DFT results

With PET-MAD-S 1.6 (machine-learned potential), we obtain for GaIn2Sr4 (R-3m, no. 166) a heat of formation of -0.43 eV/atom.
With PBEsol, we obtain for a neutral S antisite on the Tl site in TlNaS3 (Cm, no. 8) (30-atom supercell) an average outward movement of the atoms coordinating the defect site of -0.002 Å and a displacement d_max of the most displaced host atom of 1.122 Å.
Calculations on a neutral P vacancy (site 2 of 4) in ordered AlP0.75As0.25 (Amm2, no. 38) (32-atom supercell) with PBEsol+D3 (remark: doubtful) yield a total spin moment ms of the cell of 0.333 Bohr magnetons and a maximum local spin moment of 0.088 Bohr magnetons.
Calculations on CrTe3Se8 (P-3m1, no. 164) with HSE06 yield a maximum local spin moment of 3.047 Bohr magnetons.
With MS-PBEl, we obtain for B1 neptunium antimonide a N(E) within ~0.2 eV of EF of 1.840 states/eV per atom, a mean Fermi speed of 0.928 10⁵ m/s, a spin polarisation near the Fermi level of 91.82 % and a maximum local spin moment of 3.747 Bohr magnetons. Experiment gives it an ordered moment of 2.5 μB (NaCl type, for Np).
Calculations on the (10-10) Al3Co2RhHf3 surface (P-62m, no. 189) (thickness t = 11.9 Å) with PBEsol yield a work function Φ of 4.06 eV.
With r2SCAN+rVV10, we obtain for the (001) surface of Ni8Sn2Sb (Immm) (10.9 Å film) a work function Φ of 4.63 eV.
With PBEsol, we obtain for a neutral In antisite on the Ga site (site 1 of 3) in Al2Ga3InAs6 (Pm, no. 6) (48 atoms per supercell, pure elements as reference) an E_form of 0.25 eV.
With PBEsol, we obtain for the (110) surface of Mg2Au3Bi (P4/mmm) (7.1 Å film) (remark: doubtful) a N(E) within ~0.2 eV of EF of 0.389 states/eV per atom.
Calculations on Hf-site Nb (13-fold site) in ZnRhHf4 (P4/mmm, no. 123) (substitution level 1/16) with PET-MAD-S 1.6 (machine-learned potential) yield a substitution energy of 0.57 eV.
With HSE12, we obtain for MgBe5NiO8 (Immm) (remark: doubtful) an electron effective mass m* of 0.86 m0.
Calculations on Ni2AuInSb (P3m1) with HSE06 yield a N(E) within ~0.4 eV of EF of 0.331 states/eV per atom.
With PBEsol, we obtain for the (100) TiSmGe surface (I4/mmm, no. 139) (thickness t = 4.0 Å) a work function Φ of 3.01 eV.
Calculations on SnGaAlMgAs4 (I-4, no. 82) with PBEsol yield a cell volume per atom of 25.1 Å^3/atom.
Calculations on MgSr5 (R32, no. 155) with r2SCAN yield a unit cell dimension a of 7.135 Å and a cell length c of 20.29 Å.
With PBEsol, we obtain for Pt8LaCa3 (P3m1, no. 156) a N(E) within ~0.4 eV of EF of 0.595 states/eV per atom.
With r2SCAN+D3(BJ)-ATM, we obtain for Mg-site Cu in huanzalaite (magnesium tungstate) (substitution level 1/4) a calculated maximum bandgap in the neighbourhood of the Fermi energy of 1.583 eV and a calculated energy separation between the highest filled and lowest empty states of 0.501 eV. When MgWO4 (P2/c) is measured, the optical gap is 4.17 eV (at an unstated temperature, by ultraviolet–visible spectroscopy, on a sample made by solid-state reaction).
Calculations on a neutral Se vacancy (site 1 of 2) in Ga2SSe2 (Cc, no. 9) (30-atom supercell) with evGW0@r2SCAN yield a calculated maximum bandgap in the neighbourhood of the Fermi energy of 2.679 eV and a calculated energy separation between the highest filled and lowest empty states of 2.679 eV.
Calculations on the (100) SnIn5Au3 surface (Imm2, no. 44) (thickness t = 9.2 Å) with HSE06 yield a calculated energy gap of 0.00 eV.
Calculations on the (100) surface of MnPt7Si2 (I4/mmm) (3.9 Å film) with LDA (remark: not the ground state) yield a net magnetization of 0.47 μ_B/atom.
Calculations on Co substituting for Ni in PdNi2S4 (I41/amd) (1 in 8) with r2SCAN yield a N(E) within ~0.4 eV of EF of 0.468 states/eV per atom.
With LDA, we obtain for the (100) surface of Pt2Ag5 (C2/m) (8.9 Å film) (remark: doubtful) a N(E) within ~0.2 eV of EF of 0.315 states/eV per atom.
With optB88-vdW, we obtain for Sb-site Ta (next to 6 Se) in Sb2Se2Te (R3m, no. 160) (substitution level 1/14) a substitution energy of -0.36 eV.
Calculations on Sn substituting for Sb (site 5 of 5) in Ga7As2Sb5 (Cm) (1 in 15) with r2SCAN yield a calculated energy separation between the highest filled and lowest empty states of 0.000 eV.
With PBEsol, we obtain for a neutral Y vacancy in Al2ZnPtY (I4mm, no. 107) (25 atoms per supercell, pure elements as reference) an E_form of 4.08 eV.
With MGGAC, we obtain for the (0001) surface of In2Te (P-3m1) (22.1 Å film) a N(E) within ~0.2 eV of EF of 0.304 states/eV per atom.
Calculations on a (110)-oriented film of Al2Ni2PtRu (thickness of about 8 Å, with substitution of the outermost Al by Cu) with HSE06 yield a N(E) within ~0.2 eV of EF of 0.381 states/eV per atom, a spin polarisation near the Fermi level of -15.09 % and a maximum local spin moment of 1.657 Bohr magnetons.
With vdW-DF, we obtain for the (11-20) surface of CaIn2 (P63/mmc) (7.3 Å film) (remark: doubtful: the cells may differ in a second way, such as a distortion that only some of them made, so their differences needn't come from the stated change) a work function Φ of 3.42 eV.
With r2SCAN, we obtain for the (001) CrLa2O6 surface (C2/c, no. 15) (thickness t = 16.0 Å) an E_vac − E_VBM of 5.21 eV.
Calculations on CdNaK2F6 (I4/m, no. 87) with r2SCAN yield a unit cell dimension a of 5.984 Å and a cell length c of 8.731 Å.
Calculations on the (100) K4H3F surface (I4/mmm, no. 139) (thickness t = 8.2 Å) with r2SCAN yield an E_vac − E_VBM of 3.95 eV.
With SevenNet-l3i5 (machine-learned potential), we obtain for the (100) InCuAu surface (I4mm, no. 107) (thickness t = 8.5 Å) a surface energy σ of 0.81 J m⁻².